When Mg2CdZnSe4 (P4/mmm) is calculated with DFT (PBEsol) (remark: doubtful), the average DOS within approximately ±0.2 eV of the Fermi level is 0.114 states/eV per atom. We ran r2SCAN meta-GGA on AlC₂CdZr₄ (#187) (+1.5% isotropic strain within the (0001) plane) and found that its average DOS within approximately ±0.2 eV of the Fermi level is 0.518 states/eV per atom. When tetragonal tungsten silicide is calculated with PBE+SOC, the average DOS within approximately ±0.2 eV of the Fermi level is 0.085 states/eV per atom. We ran PBE+D3(BJ) on PtS₂Se₂Ti (#10) (in the SnPtS₂Se₂ lattice) (remark: doubtful) and found that its average DOS within approximately ±0.2 eV of the Fermi level is 0.332 states/eV per atom. When C₄GeSi₄Sn (#156) (pressurized to 4 GPa) is calculated with DFT (PBE), the average DOS within approximately ±0.2 eV of the Fermi level is 0.188 states/eV per atom. When Fe2RuNi (P2/m) (on the lattice of Fe2CoNi) is calculated with DFT (PBE), the average DOS within approximately ±0.2 eV of the Fermi level is 1.365 states/eV per atom, the average Fermi velocity is 2.564 10⁵ m/s, the near-EF spin polarization is 4.51 % and the largest atomic spin magnetic moment is 1.976 Bohr magnetons. We ran DFT (PBEsol) on HfRhGe (P-62m) (-2% biaxial strain in the (0001) plane) and found that its average DOS within approximately ±0.2 eV of the Fermi level is 0.556 states/eV per atom and its mean in-plane stress σ∥ (positive = tensile) is -5.250 GPa. We ran PBE+D3(BJ) on L12 NbRu₃ and found that its average DOS within approximately ±0.2 eV of the Fermi level is 1.099 states/eV per atom and its average Fermi velocity is 4.951 10⁵ m/s. When CoNi₂Pt₃Si₃ (#156) is calculated with DFT-LDA, the average DOS within approximately ±0.2 eV of the Fermi level is 0.455 states/eV per atom. When a 2D slab of MoS₄V (in the WMoS₄ lattice) is calculated with DFT (PBEsol), the average DOS within approximately ±0.2 eV of the Fermi level is 0.408 states/eV per atom, the near-EF spin polarization is 14.96 % and the largest atomic spin magnetic moment is 0.542 Bohr magnetons. When unstrained FeNi (alloy, Fm-3m) is measured, the ordered moment is 2.6 μB (for Fe, neutron diffuse scattering). We ran DFT (PBEsol) on tetrataenite (FeNi) (+1% isotropic strain within the (001) plane) and found that its average DOS within approximately ±0.2 eV of the Fermi level is 0.630 states/eV per atom, its average Fermi velocity is 4.462 10⁵ m/s, its near-EF spin polarization is -41.84 %, its largest atomic spin magnetic moment is 2.590 Bohr magnetons, its strain energy is 1.394 meV per atom and its mean in-plane stress σ∥ (positive = tensile) is 2.785 GPa. When HfNbTe4 (P2/m) is calculated with r2SCAN meta-GGA, the average DOS within approximately ±0.2 eV of the Fermi level is 0.539 states/eV per atom. When Si₄Ti₃V (#47) (biaxially strained by +1% in the (001) plane, cell otherwise fixed) is calculated with DFT (PBEsol), the average DOS within approximately ±0.2 eV of the Fermi level is 0.645 states/eV per atom, the strain energy is 2.749 meV per atom and the mean in-plane stress σ∥ (positive = tensile) is 2.981 GPa. When C₂Ge₃ (#44) (pressurized to 16 GPa) is calculated with rev-vdW-DF2, the average DOS within approximately ±0.2 eV of the Fermi level is 0.125 states/eV per atom. We ran DFT (PBE) on Pb2TiRuO6 (Pmm2) (remark: doubtful: the k-mesh, or the interpolation on it, may be too coarse) and found that its average DOS within approximately ±0.2 eV of the Fermi level is 0.366 states/eV per atom and its near-EF spin polarization is 21.77 %. In the lab, ZrN (Fm-3m) shows a shear modulus of 153 GPa (rock salt, average shear modulus), a Young's modulus of 510 GPa (fcc), a C11 of 471 GPa (rock salt) and a C12 of 88 GPa (295 K, neutron scattering). We ran DFT-LDA on rock-salt zirconium(III) nitride (#225) and found that its average DOS within approximately ±0.2 eV of the Fermi level is 0.319 states/eV per atom, its average Fermi velocity is 10.52 10⁵ m/s, its Hill shear modulus is 170.6 GPa, its VRH-averaged elastic modulus E is 426.9 GPa, its elastic stiffness constant C11 is 628.5 GPa and its elastic stiffness constant C12 is 114.5 GPa. When Hf₄N₅Zr (#166) (-1% isotropic strain within the (0001) plane) is calculated with DFT (PBE), the average DOS within approximately ±0.2 eV of the Fermi level is 0.313 states/eV per atom, the strain energy is 3.382 meV per atom and the mean in-plane stress σ∥ (positive = tensile) is -4.737 GPa. We ran DFT (PBE) on B₂TaZr (#123) and found that its average DOS within approximately ±0.2 eV of the Fermi level is 0.323 states/eV per atom and its average Fermi velocity is 7.570 10⁵ m/s. When TaW2MoP4 (Pmm2) (+3% uniaxial strain along [100]) is calculated with r2SCAN meta-GGA, the average DOS within approximately ±0.2 eV of the Fermi level is 0.382 states/eV per atom. When HfNbO₄ (#115) (in the HfTiO₄ lattice) is calculated with DFT (PBE), the average DOS within approximately ±0.2 eV of the Fermi level is 0.683 states/eV per atom. When MnP-type nickel monosilicide (#62) is calculated with r2SCAN meta-GGA, the average DOS within approximately ±0.2 eV of the Fermi level is 0.260 states/eV per atom. When NbPtS₄ (#12) (pressurized to 1 GPa) is calculated with MS2, the average DOS within approximately ±0.2 eV of the Fermi level is 0.614 states/eV per atom. When GaPt₇ (#225) is calculated with DFT (PBEsol), the average DOS within approximately ±0.2 eV of the Fermi level is 1.129 states/eV per atom, the Hill shear modulus is 72.28 GPa, the VRH-averaged elastic modulus E is 199.1 GPa, the elastic stiffness constant C11 is 345.5 GPa, the elastic stiffness constant C12 is 232.3 GPa and the elastic stiffness constant C44 is 85.12 GPa. We ran PBE+D3(BJ) on Ge₂SSe₃ (#156) (in the Ti₂SSe₃ lattice) and found that its average DOS within approximately ±0.2 eV of the Fermi level is 0.239 states/eV per atom.